Experimentally, MgCu2 (Fd-3m) has a formation enthalpy of -35 kJ/mol (by solution calorimetry in liquid aluminium). Within AM05, MgCu2 (Fd-3m) is found to have a heat of formation of -0.12 eV per atom. Within revTPSS, YGa (Cmcm, No. 63) is found to have a magnetic moment of 0.00 μB per atom.